First-principles data

Compound & Functional & Cell volume per atom [Å³/atom] & measured \\
\hline
Cu$_3$Ba$_4$Ge$_{20}$ clathrate & BLYP & 25.1 & volume 22.53 Å³/atom (diffraction) \\
2H-tin disulfide & MS2 & 25.4 & - \\